First-principles data

With DFT (PBEsol), we obtain for tetragonal Sc5Co4Ge (space group P4/mmm, tetragonal) a mass density of 5.779 g/cm3, a ⟨dNN⟩ of 2.680 Å, an a of 3.115 Å, a c-axis lattice parameter of 15.79 Å and a mean distance between the germanium site and the 12 closest atoms of 2.930 Å.
Calculations on tetragonal VNbO4 (space group P-42_1m, tetragonal) with DFT-LDA yield a density of states within about 0.4 eV of the Fermi energy of 0.465 states/eV per atom, a spin polarization ratio near the Fermi energy of 79.07 % and a maximum local spin moment of 1.506 μ_B.
With GFN1-xTB (tight binding), we obtain for Ti2Se3 (space group R-3m) a density of states within about 0.2 eV of the Fermi energy of 4.699 states/eV per atom.
Calculations on trigonal BaPbZn2O2S2 (space group P3m1, trigonal) with rev-vdW-DF2 yield a mass density of 5.810 g/cm3, a ⟨dNN⟩ of 2.182 Å, an a of 3.942 Å and a c-axis lattice parameter of 12.14 Å.
Calculations on orthorhombic CaScCuS3 (space group Cmcm, orthorhombic) with RS-DDH yield a calculated direct band gap of 2.053 eV.
With r2SCAN meta-GGA, we obtain for anti-ThCr2Si2-type Gd2BiO2 a density of states within about 0.2 eV of the Fermi energy of 0.124 states/eV per atom, a spin polarization ratio near the Fermi energy of -3.30 % and a maximum local spin moment of 6.754 μ_B.
Calculations on orthorhombic VHf2TaSi4 (space group Pmmm, orthorhombic) (at 12 GPa) with r2SCAN meta-GGA yield a mean atomic volume of 14.7 Å3/atom.
With r2SCAN+D3(BJ), we obtain for tetragonal SNF (space group P-42_1c, tetragonal) (at 3 GPa) an a of 8.767 Å, a c-axis lattice parameter of 3.927 Å, a mass density of 2.864 g/cm3, a ⟨dNN⟩ of 1.573 Å, a min. N–1NN distance of 1.539 Å and a first-shell N bond distance (max.) of 1.641 Å. Experiment gives SNF (P-421c) at ambient pressure a density of 2.326 g/cm³. Experiment gives SNF (P-421c) at ambient pressure a = 9.193, c = 4.299 Å (structure refinement).
With rVV10, we obtain for C16H11BrO (space group P21/c) (at 1 GPa) a calculated direct band gap of 1.763 eV.
With HSE06 hybrid DFT, we obtain for trigonal FeCo9Pt2 (space group P3m1, trigonal) ((11-20) in-plane biaxial strain of +2%) (remark: doubtful: the cells may be in different spin or electronic states, so their differences needn't come from the stated change) a magnetic moment per atom of 1.77 μB per atom.
With HSE06 hybrid DFT, we obtain for monoclinic Ru4Ag2CuNi5 (space group Cm, monoclinic) (33% unlike-species pairs, Cm ordering) (remark: doubtful: it includes the strain energy of another functional's geometry) a heat of formation of 0.30 eV/atom.
With HSEsol, we obtain for a two-dimensional (2D) nanosheet of Cd4Se3Te a calculated direct band gap of 0.421 eV.
With DFT-LDA, we obtain for cubic NaHg (space group Pm-3m, cubic) (at 4 GPa) a density of states within about 0.4 eV of the Fermi energy of 0.369 states/eV per atom.
Calculations on cubic Cu3Ga (space group Fm-3m, cubic) with mBEEF yield a mean atomic volume of 12.1 Å3/atom.
Calculations on cubic MnCo7 (space group Fm-3m, cubic) with WC yield a magnetic moment per atom of 1.47 μB per atom.
Calculations on rhombohedral GaS (space group R-3m, rhombohedral) ((10-10) in-plane biaxial strain of -2%) with HSE06+D3 yield a calculated E_gap of 2.39 eV. Experiment gives GaS (3-layer polytype, R-3m) a band gap of 2.55 eV (film, room-temperature photoluminescence).
With r2SCAN meta-GGA, we obtain for tetragonal PuPt2Si2 (space group P4/nmm, tetragonal) (+1.5% (001) biaxial strain, out-of-plane dimension fixed) (remark: not the ground state) a magnetic moment per atom of 1.07 μB per atom.
With r2SCAN meta-GGA, we obtain for HgZnSeTe (space group P-4m2) an a of 4.332 Å, a c-axis lattice parameter of 12.30 Å, a mass density of 6.799 g/cm3 and a ⟨dNN⟩ of 2.601 Å.
With HSE06 hybrid DFT, we obtain for tetragonal Pb2Zn2SeTe3 (space group P-4m2, tetragonal) a strong optical absorption onset E_onset at 10 μm⁻¹ of 1.859 eV, a reflectance at 589 nm of 29.54 %, a refractive index n (λ = 589 nm) of 3.301, an Im(ñ) at 589 nm of 0.490, a refractive index n (λ = 193 nm) of 1.501 and an Im(ñ) at 193 nm of 1.952.
Calculations on Ti3Ru (space group Fm-3m) with r2SCAN meta-GGA yield a mass density of 6.443 g/cm3, a ⟨dNN⟩ of 2.736 Å, an a of 6.318 Å and a shortest Ru nearest-neighbor distance of 2.736 Å.
Calculations on trigonal BaSn2Te3 (space group P-3m1, trigonal) with PET-MAD-S 1.6 (machine-learned potential) yield a mean atomic volume of 36.2 Å3/atom.
Calculations on cubic LiAu2Al (space group Fm-3m, cubic) with HSE06 hybrid DFT yield a density of states within about 0.2 eV of the Fermi energy of 0.214 states/eV per atom and an average vF of 14.95 10⁵ m/s.
With LDA+SOC, we obtain for cubic Mg6SnSiNF (space group F-43m, cubic) (-1.6% uniaxial deformation along [111]) a strain-induced change in total energy of 1.449 meV atom⁻¹ and an axial stress under uniaxial loading (tensile positive) of -1.868 GPa.
Calculations on a two-dimensional (2D) nanosheet of PbI2 (biaxially strained in plane by -0.5%) with DFT (PBEsol) yield a hole effective mass mh* harmonically averaged over directions of 1.100 m_0, a strain-induced change in total energy of 0.189 meV atom⁻¹ and a mean in-plane stress (σxx + σyy)/2 (negative in compression) of -0.095 N/m.
With DFT (PBEsol), we obtain for rhombohedral Mn2Ti3AlS8 (space group R-3m, rhombohedral) a density of states within about 0.4 eV of the Fermi energy of 0.578 states/eV per atom, a spin polarization ratio near the Fermi energy of -33.81 % and a maximum local spin moment of 3.776 μ_B.
Calculations on Pd2Pb3 (space group P63/mmc) with PET-OMAD-S (machine-learned potential) yield a B0 of 74 GPa.
Calculations on BaMgAuSi2 (space group I-4m2) with r2SCAN-L yield a mean atomic volume of 22.0 Å3/atom.
Calculations on C20H17ClN2O4 (space group P1) (at 3 GPa) with rVV10 (remark: doubtful) yield a hole effective mass mh* harmonically averaged over directions of 2.465 m_0.
With r2SCAN meta-GGA, we obtain for TaV3B4 (space group Cm) (Imm2 order) a density of states within about 0.4 eV of the Fermi energy of 0.290 states/eV per atom and an energy per atom referenced to the Cm atomic arrangement of -3.658 meV atom⁻¹.
Calculations on monoclinic Mg2Mn2S3Te (space group Cm, monoclinic) (spin spiral with a rotation angle of 120°) with HSE06 hybrid DFT yield a maximum local spin moment of 4.452 μ_B and an energy relative to the ferromagnetically initialized state of -87.25 meV per Mn atom.
Calculations on C6F15P (space group R-3) (at 1.5 GPa) with r2SCAN+D3(BJ) yield a calculated direct band gap of 5.180 eV.
With HSE06 hybrid DFT, we obtain for monoclinic Rb2Pt4SeS5 (space group Cm, monoclinic) a mean atomic volume of 25.1 Å3/atom.